Simulation summary

Se [Pm$\bar{3}$m] by PBE+D2 -> V/N 21.9 Å3/atom [measured: Se (P21/c): volume 30.13 Å³/atom (diffraction)]
Ga$_{2}$AlN$_{3}$ [R3], +2.4% (0001) biaxial strain by HSE06@PBE -> theoretical energy gap 3.30 eV [measured: Ga2AlN3 (alloy, P63mc): band gap 4.09 eV (film, photoluminescence peak)]
14H-SiC by GFN1-xTB (tight binding) -> electron band mass 0.62 m₀ [measured: SiC (alpha, wurtzite, P63mc): electron mass 0.6 m_e (300 K)]
rock-salt TiN [Fm$\bar{3}$m], under 3 GPa by MEAM (force field) -> V/N 9.5 Å3/atom [measured: TiN (Fm-3m) at ambient pressure: volume 9.49 Å³/atom (diffraction)]
NiBi2 [C2/m], -2.4% biaxial strain in the (001) plane, other dimensions held by DFT (PBEsol) -> theoretical energy gap 0.00 eV
zinc-blende GaP by DFT (PBE) -> density 3.997 g/cm³, average nearest-neighbor distance ⟨d$_{NN}$⟩ 2.386 Å, lattice parameter a 5.511 Å, average distance from the Ga site to its 4 nearest neighbors 2.386 Å [measured: density 4.13 g/cm³ (theoretical density), a = 5.451 Å (zincblende, 298 K)]
InSbSe$_{2}$Te [R3m], in the BiSbSe$_{2}$Te lattice by DFT-LDA (remark: without LO-TO splitting) -> highest Γ-point phonon frequency 182 cm-1
In$_{2}$Ga$_{3}$P$_{2}$As$_{3}$ [Cm], +0.5% (010) biaxial strain by MACE-MPA-0 (machine-learned potential) -> V/N 25.0 Å3/atom
Zr$_{2}$SSe$_{3}$, nanosheet by r2SCAN meta-GGA (remark: doubtful) -> electron band mass 1.01 m₀
TiMoSi$_{2}$ [P2$_{1}$/m], -2.4% [001] uniaxial strain by MACE-MPA-0 (machine-learned potential) (remark: doubtful: it relaxed to a cell whose proportions differ from the given one's by over 8%) -> strain energy 3.435 meV atom⁻¹, σ (uniaxial, tension positive) -3.028 GPa
Pb$_{2}$SSe [P4/mmm], +2.4% equibiaxial strain in (001), other strain components zero by DFT (PBEsol) -> strain energy 13.28 meV atom⁻¹, ⟨σ$_{∥}$⟩ (tension positive) 3.181 GPa
cubic CsPbBr$_{3}$ by WC -> electron band mass 0.19 m₀
LuGa$_{3}$ [Pm$\bar{3}$m], +1.5% [111] uniaxial strain by DFT (PBE) -> V/N 18.9 Å3/atom [measured: unstrained LuGa3 (Pm-3m): volume 18.11 Å³/atom (diffraction)]
As$_{4}$O$_{4}$SeTe [C2/m] by PBE+D3(BJ) -> density 5.775 g/cm³, average nearest-neighbor distance ⟨d$_{NN}$⟩ 2.042 Å, lattice parameter a 11.75 Å, cell length b 3.609 Å, unit cell dimension c 8.020 Å, lattice angle β of the conventional cell 105.3 °
BiO$_{2}$ [P4$_{2}$/mnm], under 2 GPa by DFT-LDA -> V/N 14.9 Å3/atom [measured: BiO2 (P21/m) at ambient pressure: volume 23.80 Å³/atom (298 K, diffraction)]
Ba$_{3}$SnTi$_{2}$O$_{9}$ [P4/mmm], +0.8% [001] uniaxial strain by rigid-ion Morse (force field) -> strain energy 0.427 meV atom⁻¹, σ (uniaxial, tension positive) 1.284 GPa
InGa$_{2}$Bi$_{3}$ [P3m1], +2.25% (10$\bar{1}$0) biaxial strain by MS2 -> density of states within about 0.2 eV of the Fermi energy 0.143 states/eV per atom
wurtzite ZnS [P63mc], started as wurtzite by DFT-LDA -> relative energy E$_{rel}$ (reference: P63mc structure) 2.40 meV atom⁻¹
SiGe [P$\bar{6}$m2], -0.5% (10$\bar{1}$0) biaxial strain by GFN1-xTB (tight binding) -> V/N 23.0 Å3/atom
ZrAg2 [I4/mmm] by r2SCAN meta-GGA -> density of states within about 0.2 eV of the Fermi energy 0.526 states/eV per atom, average v$_{F}$ 2.376 10⁵ m/s
In3GaTe2S2 [P3m1], -0.75% biaxial strain in the (0001) plane by optB88-vdW -> V/N 30.5 Å3/atom
Ta$_{2}$WMoC$_{4}$ [Amm2], +3% (010) biaxial strain by r2SCAN meta-GGA -> maximum first-shell C–neighbour separation r$_{max}$ 2.332 Å, strain along the (010) plane normal -0.982 %
Mg2CdZn3O6 [P3m1], +1% biaxial strain in the (11-20) plane by HSE06@PBE -> theoretical energy gap 2.70 eV
m-HfO$_{2}$, under 7.5 GPa by DFT (PBEsol) -> electron band mass 1.28 m₀